When theta-tantalum nitride in P-6m2, #187 is calculated with revTPSS, the electronic density of states near the Fermi level (within about 0.2 eV) is 0.033 states/eV per atom. When W2Mo2S5Se3 in Cm, #8 is calculated with HSE06@PBE, the calculated smallest direct gap is 1.843 eV. In the lab, Rb2TeCl6 (Fm-3m) shows a = 10.233 Å (K2PtCl6 type, single crystal, Weissenberg and precession X-ray) and a density of 3.15 g/cm³ (K2PtCl6 type, 298 K, pycnometry). When vacancy-ordered double perovskite rubidium hexachlorotellurate is calculated with PBE, the length of lattice vector a is 10.57 Å, the volumetric mass density is 2.876 g/cm3 and the mean nearest-neighbor separation is 2.833 Å. When Ga3Te4 in Fd-3m, #227 is calculated with PET-MAD-S 1.6 (machine-learned potential), the arithmetic mean of the Voigt and Reuss shear moduli is 13.24 GPa, the polycrystalline Young's modulus (Hill) is 36.22 GPa, the elastic constant C11 is 52.32 GPa, the elastic constant C12 is 42.67 GPa, the elastic constant C44 is 25.27 GPa and the Poisson's ratio (Hill) is 0.368. When GeSiCSn in P3m1, #156 (under 16 GPa pressure) is calculated with PBE, the electronic density of states near the Fermi level (within about 0.4 eV) is 0.235 states/eV per atom. We ran rev-vdW-DF2 on WMoS2Te2 in P3m1, #156 (under 6 GPa pressure) and found that its mean atomic volume is 19.5 A^3/atom. When Ba2TiSnO6 in P4/mmm, #123 (+2.4% [001] uniaxial strain) is calculated with PBE (remark: doubtful), the directionally averaged hole effective mass (harmonic mean) is 1.171 mₑ. We ran PBE+D3(BJ) on TaMoS2Se2 in P3m1 and found that its E_form is -0.90 eV atom⁻¹. We ran PBE on BiFe2SbO6 in Cm, #8 (+2% (100) biaxial strain, out-of-plane dimension fixed) and found that its net spin moment is 1.00 μ_B/atom. We ran PBE on Hf3Ti5Si8 in Pm, #6 (ε_biax = +1.5% in the (001) plane) and found that its E_strained − E_unstrained is 6.332 meV/atom and its average of the two in-plane principal stresses (tension taken as positive) is 4.353 GPa. We ran PBE on Te3MoO12 in R-3, #148 (ε_biax = +1% in the (0001) plane) and found that its strain perpendicular to the (0001) plane is -0.710 %. When Mg2Bi2O7 in C2/m, #12 is calculated with LAK, the E_form is -1.54 eV atom⁻¹. We ran PET-OMat-S (machine-learned potential) on TiCoBi in F-43m, #216 and found that its bulk modulus B0 is 125 GPa. When titanium aluminide (TiAl) in P-6m2, #187 (ε_biax = -1% in the (0001) plane) is calculated with PBE, the strain perpendicular to the (0001) plane is 0.617 %. In the lab, unstrained Si3N4 (Fd-3m) shows a band gap of 4.85 eV (powder, soft X-ray emission and absorption). When beta-silicon nitride in P63/m, #176 (uniaxial ε_[11-20] = +3%, ε⊥ = 0) is calculated with PBE0@PBE, the calculated smallest direct gap is 6.610 eV. We ran r2SCAN+rVV10 on CdI2-type nickel dioxide (ε_biax = -1.5% in the (0001) plane) and found that its lowest optical phonon frequency at Γ (imaginary shown as negative) is 541.9 cm^-1. When calcium zirconate (CaZrO3) in Cm, #8 (ε_biax = -2.4% in the (010) plane) is calculated with PBE, the electron effective mass is 1.28 mₑ. When Na2LaNdO4 in I-4m2, #119 (+1% [110] uniaxial strain) is calculated with PBEsol, the length of lattice vector a is 4.751 Å, the c is 11.00 Å, the volumetric mass density is 5.260 g/cm3, the mean nearest-neighbor separation is 2.381 Å, the minimum distance from O to its nearest neighbors is 2.347 Å and the longest O bond length in the first coordination shell is 2.429 Å. We ran SevenNet-0 (machine-learned potential) on Y4N3F3 in P2/m and found that its E_form is -2.43 eV atom⁻¹. We ran r2SCAN on a free-standing 2D crystal of Sb2AsPS8 and found that its electron affinity χ is 4.61 eV. We ran LDA on Pb2Sn2S3Se in R3m, #160 (+1.8% [0001]/[1-100] shear strain) and found that its E_strained − E_unstrained is 1.425 meV/atom and its shearing stress (τ) is 0.947 GPa. When Fe3PtSeTe3 in P3m1, #156 is calculated with revTPSS (remark: doubtful: it includes the strain energy of another functional's geometry), the E_form is 0.04 eV atom⁻¹. When MgScCH in P4/mmm is calculated with PBEsol, the lowest optical phonon frequency at Γ (imaginary shown as negative) is 178.9 cm^-1. We ran PBEsol on Ag2MgZnH6 in Fm-3m and found that its mean atomic volume is 9.8 A^3/atom. We ran rev-vdW-DF2 on Os3NiSb3As5 in Pm, #6 (remark: doubtful) and found that its electronic density of states near the Fermi level (within about 0.4 eV) is 0.277 states/eV per atom. Experimentally, unstrained Cr2As (Cu2Sb type, P4/nmm) has an ordered moment of 0.4 μB (for Cr, site M(I)). We ran LDA on Cr2As in P4/nmm, #129 (ε_biax = -2% in the (001) plane) and found that its electronic density of states near the Fermi level (within about 0.4 eV) is 0.941 states/eV per atom, its largest atomic spin magnetic moment is 0.830 μ_B, its E_strained − E_unstrained is 13.35 meV/atom and its average of the two in-plane principal stresses (tension taken as positive) is -9.067 GPa. When a sheet of CdNi2Br6 (+1% uniaxial strain in its plane, at right angles to a shortest lattice vector) is calculated with LDA, the largest atomic spin magnetic moment is 1.312 μ_B, the E_strained − E_unstrained is 0.516 meV/atom and the uniaxial stress (tension positive) is 0.419 N/m. We ran r2SCAN on L12 Ni3Pt in Pm-3m, #221 and found that its mean atomic volume is 11.9 A^3/atom. We ran PBE on Cu3HgC in Pm-3m, #221 and found that its lowest optical phonon frequency at Γ (imaginary shown as negative) is 88.90 cm^-1. We ran r2SCAN on Hf2Zr2TiN5 in Immm, #71 and found that its electronic density of states near the Fermi level (within about 0.2 eV) is 0.329 states/eV per atom. When body-centered cubic niobium is calculated with PBEsol, the electronic density of states near the Fermi level (within about 0.2 eV) is 1.523 states/eV per atom and the average electron speed at the Fermi level is 5.628 10⁵ m/s. We ran EAM (force field) on Fe4Co3Ni in Im-3m, #229 and found that its mean atomic volume is 11.4 A^3/atom.